Simulation summary

CoNi₃Si₄ (space group #146), +1.5% biaxial strain in the (0001) plane by PBE → cell length a 6.456 Å, lattice parameter c 7.622 Å, density 6.290 g/cc, average distance from each atom to its closest neighbor 2.365 Å, minimum first-shell distance around Ni 2.385 Å, first-shell Ni bond distance (max.) 2.808 Å
Y₂InGaO₆ (space group #187), at 8 GPa by PBEsol → cell length a 3.539 Å, lattice parameter c 11.61 Å, density 6.046 g/cc, average distance from each atom to its closest neighbor 2.029 Å, minimum first-shell distance around In 2.043 Å, first-shell In bond distance (max.) 2.086 Å
rock-salt TaC (space group #225) by PBEsol → cell length a 4.440 Å, density 14.64 g/cc, average distance from each atom to its closest neighbor 2.220 Å; vs measured: a = 4.452 Å, density = 14.5 g/cm³ (cubic, 293 K)
Pt₃Ni₃Ge₂Si (space group #6), -1.5% biaxial strain in the (001) plane by PBEsol → cell length a 6.146 Å, lattice constant b 3.421 Å, lattice parameter c 6.366 Å, density 13.15 g/cc, average distance from each atom to its closest neighbor 2.352 Å, minimum first-shell distance around Ge 2.304 Å
Mg₂CdZnSe₄ (space group #6), +2% uniaxial strain along [100] by PBE → cell length a 7.050 Å, lattice constant b 4.205 Å, lattice parameter c 7.282 Å, density 4.172 g/cc, average distance from each atom to its closest neighbor 2.560 Å, minimum first-shell distance around Se 2.508 Å
RhPtPb₄ (space group #67), -1% uniaxial strain along [100] by PBE → cell length a 5.840 Å, lattice constant b 9.845 Å, lattice parameter c 9.868 Å, density 13.19 g/cc, average distance from each atom to its closest neighbor 2.945 Å, minimum first-shell distance around Pt 2.920 Å
Sr2LaIn (space group Fm-3m) by PBE → cell length a 8.490 Å, density 4.656 g/cc, average distance from each atom to its closest neighbor 3.676 Å
Ti3PtSi4 (space group Pm) by PBE → cell length a 4.956 Å, lattice constant b 3.733 Å, lattice parameter c 6.457 Å, density 6.271 g/cc, average distance from each atom to its closest neighbor 2.480 Å, interaxial angle β in the conventional cell 91.19 degrees
alpha-Si₃N₄, -2.4% biaxial strain in the (0001) plane by PBE → cell length a 7.622 Å, lattice parameter c 5.741 Å, density 3.226 g/cc, average distance from each atom to its closest neighbor 1.721 Å, minimum first-shell distance around Si 1.712 Å, first-shell Si bond distance (max.) 1.750 Å; vs measured: unstrained Si3N4 (α, P31c): a = 7.75, c = 5.618 Å, density = 3.2 g/cm³ (ceramic, hot pressed)
PtAuSn₈ (space group #21), -1.2% biaxial strain in the (010) plane by PBE → cell length a 6.555 Å, lattice constant b 11.93 Å, lattice parameter c 6.486 Å, density 8.784 g/cc, average distance from each atom to its closest neighbor 2.838 Å, minimum first-shell distance around Au 2.903 Å
MoAl₅ (space group #167) by PBEsol → cell length a 4.917 Å, lattice parameter c 26.19 Å, density 4.195 g/cc, average distance from each atom to its closest neighbor 2.713 Å; vs measured: a = 4.951, c = 26.23 Å (diffraction); MoAl5 (phase not stated): density = 3.981 g/cm³ (X-ray)
Co₃Sn₂ (space group #166) by PBEsol → cell length a 5.211 Å, lattice parameter c 18.74 Å, density 9.365 g/cc, average distance from each atom to its closest neighbor 2.552 Å, minimum first-shell distance around Co 2.525 Å, first-shell Co bond distance (max.) 2.678 Å